{"formula": "pyrite-type OsS2", "sg": "Pa-3", "xc": "r2SCAN, of the electrons alone, at long wavelengths", "refractive index": 3.830, "birefringence Δn": 0.000}
{"formula": "BaCu2O4", "sg": "I41/a", "xc": "r2SCAN, of the electrons alone, at long wavelengths", "refractive index": 2.870, "birefringence Δn": 0.753}
{"formula": "RbGeBrCl2", "sg": "Pna21", "xc": "r2SCAN, of the electrons alone, at long wavelengths", "refractive index": 1.773, "birefringence Δn": 0.147}
{"formula": "tetragonal BNaO6Si2", "sg": "No. 96", "xc": "r2SCAN, of the electrons alone, at long wavelengths", "refractive index": 1.541, "birefringence Δn": 0.001}
{"formula": "tetragonal Al2BeS4", "sg": "No. 82", "xc": "HSE06, of the electrons alone, at long wavelengths", "refractive index": 2.149, "birefringence Δn": 0.004}
{"formula": "tetragonal CaGeO4Zn", "sg": "No. 82", "xc": "r2SCAN, of the electrons alone, at long wavelengths", "refractive index": 1.818, "birefringence Δn": 0.032}
{"formula": "trigonal BiCsPbS3", "sg": "No. 156", "xc": "r2SCAN, of the electrons alone, at long wavelengths", "refractive index": 2.839, "birefringence Δn": 0.588}
{"formula": "monoclinic AlMoO4", "sg": "No. 12", "xc": "LDA, of the electrons alone", "refractive index": 2.567, "birefringence Δn": 0.679}
{"formula": "CsCl-type CsF", "xc": "r2SCAN, of the electrons alone, at long wavelengths", "refractive index": 1.590, "birefringence Δn": 0.000, "observed": "CsF (Fm-3m): refractive index 1.478 (at 589.3 nm, immersion method)"}
{"formula": "monoclinic I2La2O8", "sg": "No. 7", "xc": "r2SCAN, of the electrons alone, at long wavelengths", "refractive index": 2.155, "birefringence Δn": 0.128}
{"formula": "2H-LiNbS2", "sg": "No. 194", "xc": "r2SCAN, of the electrons alone", "refractive index": 3.403}
{"formula": "Y2O2(SO4)", "sg": "C2/c", "xc": "r2SCAN, of the electrons alone, at long wavelengths", "refractive index": 1.873, "birefringence Δn": 0.082}